Calculated properties

Q: What does DD-r2SCANH with spin-orbit coupling give for orthorhombic Zn4TeS3 (No. 31)?
A: The DD-r²SCANH direct–fundamental gap difference E_g,dir − E_g is 0.00 eV.

Q: What does Boltzmann equation in r2SCAN give for orthorhombic GaAlO3 (No. 33)?
A: The proportion of κ_L due to wave-like phonon tunnelling at room temperature (Boltzmann equation, r2SCAN) is 17.34 %, the ratio of maximum to minimum directional lattice thermal conductivity at room temperature from the Boltzmann transport equation with the r2SCAN functional is 1.23, the lowest directional κ_L at room temperature (r2SCAN, phonon BTE) is 3.95 W/m-K, the ⟨Γ/ω⟩ (phonon BTE, r2SCAN, 300 K) is 1.73 % and the Tr(κ_L)/3 (r2SCAN, T = 300 K) is 4.29 W/m-K.

Experimentally, Zn3V2O8 (Cmce) has a density of 5000 kg/m³.
Q: What does r2SCAN+rVV10 give for alpha-zinc orthovanadate?
A: The density ρ is 4.97 g cm⁻³, the energy above the convex hull of competing phases is -19 meV atom⁻¹ and the cohesive energy E_c is 5.09 eV atom⁻¹.

Q: What does GGA-PBEsol give for tetragonal ScTiO (No. 129)?
A: The theoretical E_gap is 0.00 eV.

Q: What does r²SCAN give for monoclinic Ba2CaUO6 (No. 14)?
A: The G-modulus is 45 GPa and the Young's modulus of elasticity is 119 GPa.

Task: estimate the r²SCAN result for tetragonal KNaEuNbO5 (No. 129) (remark: the magnetic order is undecided).
Answer: maximum local magnetic moment 6.04 μ_B, μ_0M_s 0.53 T and magnetic energy difference ΔE = E_other − E_FM (lowest-energy other order) -4 meV per magnetic atom

Task: estimate the r²SCAN result for double perovskite Sr2TbRuO6.
Answer: bulk modulus B 150 GPa

Task: estimate the G0W0 from r2SCAN result for hexagonal CaBeP (No. 194) (remark: a lower bound).
Answer: G0W0 hole lifetime at 2 eV 32.9 fs and G0W0 hole inelastic mean free path at 2 eV 13.4 nm

Q: What does TASK give for tetragonal MgCdSi2P4 (No. 82)?
A: The theoretical TASK lowest direct band gap minus fundamental band gap is 0.00 eV.

Task: estimate the r²SCAN result for tetragonal CaGd2Te4 (No. 122) (temperature: 300) (remark: without scattering by spins).
Answer: lattice thermal conductivity along the most conductive direction at room temperature (BTE, r2SCAN) 0.49 W/m-K, isotopically pure average lattice thermal conductivity at room temperature (r2SCAN, BTE) 0.47 W/m-K, lattice thermal conductivity along the a axis at room temperature from the Boltzmann transport equation with r2SCAN 0.45 W/m-K, lattice thermal conductivity along the b axis at room temperature (BTE, r2SCAN) 0.45 W/m-K and c-axis phonon thermal conductivity κ_ph at room temperature (Boltzmann transport equation, r²SCAN meta-GGA) 0.49 W/m-K

Q: What does strained cells' stresses (r2SCAN+rVV10) give for TlBiSe2 (R-3m)?
A: The longitudinal (P-wave) modulus fed into AMSET is 73 GPa.

Q: What does r2SCAN+rVV10 give for 2H-YCuO2 (No. 194)?
A: The density ρ is 5.05 g cm⁻³, the energy above the convex hull of competing phases is 38 meV atom⁻¹ and the cohesive energy E_c is 6.16 eV atom⁻¹.

Task: estimate the HSE result for rhombohedral promethium(III) sulfide (Pm2S3) (No. 167).
Answer: κ_L along a at room temperature (HSE06, BTE) 3.97 W/m-K, phononic thermal conductivity κ_ph parallel to the crystallographic b axis at room temperature from the BTE at the HSE06 level 3.97 W/m-K, component of the lattice thermal conductivity tensor along c at room temperature (DFT-HSE06, BTE) 4.33 W/m-K, phonon mean free path at 50% cumulative lattice thermal conductivity at room temperature (BTE, HSE06) 66.0 nm, isotropic average of κ_l at room temperature in the absence of isotopic disorder (HSE06 Boltzmann transport calculation) 4.10 W/m-K and Γ_4ph/Γ_total of heat-carrying modes (300 K, BTE, HSE06) 7.3 %

Experimentally, Rb2Au3 (Immm) has a volume of 28.51 Å³/atom (diffraction).
Task: estimate the r2SCAN+rVV10 result for orthorhombic Rb2Au3 (No. 71).
Answer: volume 28.4 A^3/atom

Task: estimate the HSE result for monoclinic Sn2MoO5 (No. 14).
Answer: theoretical E_gap 2.20 eV

Q: What does HSE give for monoclinic aluminum trichloride (AlCl3) (No. 12)?
A: The theoretical smallest direct band-gap energy E_g,dir is 6.65 eV.

Q: What does r²SCAN give for tetragonal Nb2OsH2 (No. 139)?
A: The volume is 11.1 A^3/atom.

Q: What does r²SCAN give for tetragonal BaSnP (No. 129)?
A: The density ρ is 4.86 g cm⁻³, the energy above the convex hull of competing phases is 27 meV atom⁻¹, the cohesive energy E_c is 3.76 eV atom⁻¹ and the density of states at the Fermi level is 0.35 per eV per atom.

Task: estimate the r²SCAN result for hexagonal Ta4AlC3 (No. 194).
Answer: E_f -0.66 eV atom⁻¹

Task: estimate the r2SCAN+rVV10 result for L-Mg2NF (001).
Answer: ionization potential 4.29 eV

Task: estimate the a thermal average over PBEsol's bands (fitted to HSE06's) result for chalcopyrite BeSiP2.
Answer: conduction-band conductivity mass m*_σ based on HSE06 band energies 0.353 m₀

In the lab, Ca3SiO5 (Cm) shows a volume of 13.36 Å³/atom (diffraction).
Task: estimate the r2SCAN, at 300 K with vibrations result for hexagonal tricalcium silicate (Ca3SiO5) (No. 186).
Answer: r2SCAN volume at room temperature including vibrational effects 13.79 A^3/atom

Q: What does r²SCAN give for tetragonal Zr3Ag4 (110) (No. 139)?
A: The work function is 4.22 eV.

Q: What does a photodiode's simulation (drift-diffusion, with HSE06's gap and AMSET on r2SCAN's bands) give for α-Hf2O(PO4)2 (C2/m)?
A: The bandwidth-efficiency product (BEP) is 0.00 GHz and the photodiode quantum efficiency (QE) at 248 nm is 0.00 %.

Q: What does r²SCAN give for In2CS (I-42d)?
A: The E_f is 0.01 eV atom⁻¹.

Q: What does DD-r2SCANH with spin-orbit coupling give for YIn3S6 (P21/m)?
A: The theoretical E_gap is 2.37 eV.

Task: estimate the r²SCAN result for monoclinic Hg2CdS3 (No. 9).
Answer: magnetic moment 0.00 Bohr magnetons per atom

Task: estimate the HSE result for K2TiSi3O9 (R3).
Answer: theoretical smallest direct band-gap energy E_g,dir 5.39 eV

Q: What does r²SCAN give for the (221) surface of Nb3Ga2 (P4/mbm)?
A: The work function is 4.36 eV.

Q: What does Boltzmann equation in r2SCAN+rVV10, with Hg's mass set to 114.8 give for HgIn4As4Se (R3m) (temperature: 300, grain: 20, mass of: Hg, mass: 114.8) (remark: without scattering by electrons)?
A: The orientation-averaged phonon thermal conductivity at room temperature from the Boltzmann transport equation using r²SCAN and a modified mass for one element is 3.05 W/m-K, the phonon thermal conductivity κ_ph in the highest-κ direction at room temperature, from the Boltzmann equation with r2SCAN and a modified mass for one element is 3.75 W/m-K, the r2SCAN BTE phonon thermal conductivity κ_ph in the direction of poorest heat conduction at room temperature, with one element assigned a different mass is 1.63 W/m-K, the κ_lat anisotropy ratio (max/min) at room temperature from the r2SCAN phonon BTE with mass substitution on a single element is 2.30, the κ_lat (avg., isotopically pure, 300 K, r2SCAN-BTE, mass of one element modified) is 3.05 W/m-K and the BTE-calculated LTC along the a axis at room temperature using r2SCAN with one element assigned a different mass is 3.75 W/m-K.

Q: What does linear response in r2SCAN give for orthorhombic Sc4NiGe8 (No. 25)?
A: The EPC constant λ is 0.37.

Q: What does r²SCAN give for orthorhombic Li2PtO2 (No. 71)?
A: The lattice thermal conductivity along the a axis at room temperature from the Boltzmann transport equation with r2SCAN is 26.59 W/m-K, the lattice thermal conductivity along the b axis at room temperature (BTE, r2SCAN) is 7.31 W/m-K, the c-axis phonon thermal conductivity κ_ph at room temperature (Boltzmann transport equation, r²SCAN meta-GGA) is 9.18 W/m-K, the phonon mean free path at 50% cumulative lattice thermal conductivity at room temperature (BTE, r2SCAN) is 28.4 nm, the isotopically pure average lattice thermal conductivity at room temperature (r2SCAN, BTE) is 14.48 W/m-K and the fractional four-phonon contribution to the inverse lifetime of heat-carrying phonons at room temperature from Boltzmann transport theory at the r2SCAN level is 12.8 %.